First-principles data

| Compound | Symmetry | Case | Method | Remark | Result | experiment |
|---|---|---|---|---|---|---|
| cubic gallium(III) phosphide | - | P = 2 GPa | PBEsol on HSE06 bands+SOC | - | direction-averaged μ_e at room temperature 287.5 cm2/V·s; p-type carrier mobility at room temperature (orientational average) 260.5 cm2/V·s | GaP (F-43m) at ambient pressure: electron mobility = 200 cm²/(V s); GaP (sphalerite, F-43m) at ambient pressure: hole mobility = 150 cm²/(V s) (293 K) |
| rhombohedral aluminium carbide | - | - | PBEsol on HSE06 bands+SOC | - | direction-averaged μ_e at room temperature 248.7 cm2/V·s; 300 K electron mobility parallel to the basal plane 310.2 cm2/V·s; μ_e,∥c (300 K) 125.8 cm2/V·s; p-type carrier mobility at room temperature (orientational average) 22.30 cm2/V·s; basal-plane hole mobility at room temperature 28.09 cm2/V·s; hole mobility μ_h along [001] at room temperature 10.74 cm2/V·s | - |
| w-aluminium nitride | - | (0001)-plane biaxial strain: +2% | PBEsol on HSE06 bands+SOC | - | direction-averaged μ_e at room temperature 708.5 cm2/V·s; average electron mobility μ_e parallel to the strain plane at room temperature 852.1 cm2/V·s; electron mobility perpendicular to the strained plane at room temperature 421.1 cm2/V·s; p-type carrier mobility at room temperature (orientational average) 81.44 cm2/V·s; average μ_h in the strain plane at room temperature 39.54 cm2/V·s; out-of-plane hole mobility at room temperature (normal to the strain plane) 165.2 cm2/V·s | unstrained AlN (P63mc): electron mobility = 426 cm²/(V s); unstrained AlN (wurtzite, P63mc): hole mobility = 14 cm²/(V s) (highest value) |
| rock-salt magnesia | - | (111)-plane biaxial strain: -2.4% | PBEsol on HSE06 bands+SOC | - | direction-averaged μ_e at room temperature 330.1 cm2/V·s; average electron mobility μ_e parallel to the strain plane at room temperature 324.4 cm2/V·s; electron mobility perpendicular to the strained plane at room temperature 341.6 cm2/V·s | unstrained MgO (Fm-3m): electron mobility = 10 cm²/(V s) |
| rock-salt BaTe | Fm-3m | - | PBEsol on HSE06 bands+SOC | - | direction-averaged μ_e at room temperature 55.50 cm2/V·s; p-type carrier mobility at room temperature (orientational average) 39.42 cm2/V·s | - |
| wurtzite cadmium(II) sulfide | - | - | PBEsol on HSE06 bands+SOC | - | direction-averaged μ_e at room temperature 385.2 cm2/V·s; 300 K electron mobility parallel to the basal plane 394.4 cm2/V·s; μ_e,∥c (300 K) 366.6 cm2/V·s; p-type carrier mobility at room temperature (orientational average) 25.58 cm2/V·s; basal-plane hole mobility at room temperature 28.25 cm2/V·s; hole mobility μ_h along [001] at room temperature 20.24 cm2/V·s | electron mobility = 0.035 m²/(V s), electron mobility = 265 cm²/(V s) (in the basal plane, 295 K, drift mobility, time of flight), electron mobility = 340 cm²/(V s) (wurtzite), hole mobility = 50 cm²/(V s) (hexagonal, 300 K, highest reported), hole mobility = 15 cm²/(V s) (in the basal plane, 295 K, drift mobility, time of flight), hole mobility = 50 cm²/(V s) (wurtzite, 300 K) |
| tetragonal MgZnO2 | P4/mmm, tetragonal | [001]–[100] shear strain: +3% | PBEsol on HSE06 bands+SOC | - | direction-averaged μ_e at room temperature 315.8 cm2/V·s | - |
| cristobalite-type BPO4 | I-4 | at 4 GPa | PBEsol on HSE06 bands+SOC | - | direction-averaged μ_e at room temperature 216.9 cm2/V·s; 300 K electron mobility parallel to the basal plane 216.4 cm2/V·s | - |
| B3 aluminium arsenide | - | - | PBEsol on HSE06 bands+SOC | - | direction-averaged μ_e at room temperature 458.6 cm2/V·s; p-type carrier mobility at room temperature (orientational average) 188.2 cm2/V·s | electron mobility = 280 cm²/(V s) (zincblende, 300 K), hole mobility = 200 cm²/(V s) (291 K) |
| cubic boron monophosphide | - | - | PBEsol on HSE06 bands+SOC | - | direction-averaged μ_e at room temperature 1401 cm2/V·s; average electron mobility μ_e parallel to the strain plane at room temperature 1401 cm2/V·s; electron mobility perpendicular to the strained plane at room temperature 1401 cm2/V·s; p-type carrier mobility at room temperature (orientational average) 1021 cm2/V·s; average μ_h in the strain plane at room temperature 1021 cm2/V·s; out-of-plane hole mobility at room temperature (normal to the strain plane) 1021 cm2/V·s | electron mobility = 120 cm²/(V s) (300 K, drift mobility, purest material), hole mobility = 500 cm²/(V s) (300 K, drift mobility, purest material) |
| antifluorite disodium sulfide | - | - | PBEsol on HSE06 bands+SOC | - | direction-averaged μ_e at room temperature 85.52 cm2/V·s; average electron mobility μ_e parallel to the strain plane at room temperature 85.52 cm2/V·s; electron mobility perpendicular to the strained plane at room temperature 85.52 cm2/V·s | - |
| trigonal AlBN2 | P3m1, trigonal | under uniaxial strain of -0.75% in the [1-100] direction | PBEsol on HSE06 bands+SOC | - | direction-averaged μ_e at room temperature 138.7 cm2/V·s; electron mobility along the stress direction at room temperature 101.7 cm2/V·s; mean electron mobility transverse to the applied stress at room temperature 157.3 cm2/V·s | - |
| Na2Te | Fm-3m | at 6 GPa | PBEsol on HSE06 bands+SOC | - | direction-averaged μ_e at room temperature 243.0 cm2/V·s; p-type carrier mobility at room temperature (orientational average) 11.80 cm2/V·s | - |
| AlSb | F-43m | +4.5% biaxial strain in the (001) plane | PBEsol on HSE06 bands+SOC | - | direction-averaged μ_e at room temperature 520.0 cm2/V·s; average electron mobility μ_e parallel to the strain plane at room temperature 681.4 cm2/V·s; electron mobility perpendicular to the strained plane at room temperature 197.2 cm2/V·s; p-type carrier mobility at room temperature (orientational average) 1607 cm2/V·s; average μ_h in the strain plane at room temperature 1169 cm2/V·s; out-of-plane hole mobility at room temperature (normal to the strain plane) 2482 cm2/V·s | unstrained AlSb (ZnS type, F-43m): electron mobility = 200 cm²/(V s); unstrained AlSb (cubic, F-43m): hole mobility = 400 cm²/(V s) |
| rhombohedral zinc silicon nitride | R-3m, rhombohedral | (0001)-plane biaxial strain: +1.6% | PBEsol on HSE06 bands+SOC | doubtful | direction-averaged μ_e at room temperature 141.4 cm2/V·s; average electron mobility μ_e parallel to the strain plane at room temperature 141.8 cm2/V·s; electron mobility perpendicular to the strained plane at room temperature 140.6 cm2/V·s | - |
| orthorhombic silicon(IV) sulfide | Ibam, orthorhombic | (100)-plane biaxial strain: -1.2% | PBEsol on HSE06 bands+SOC | - | direction-averaged μ_e at room temperature 77.20 cm2/V·s; average electron mobility μ_e parallel to the strain plane at room temperature 69.64 cm2/V·s; electron mobility perpendicular to the strained plane at room temperature 92.31 cm2/V·s; p-type carrier mobility at room temperature (orientational average) 28.71 cm2/V·s; average μ_h in the strain plane at room temperature 24.27 cm2/V·s; out-of-plane hole mobility at room temperature (normal to the strain plane) 37.59 cm2/V·s | - |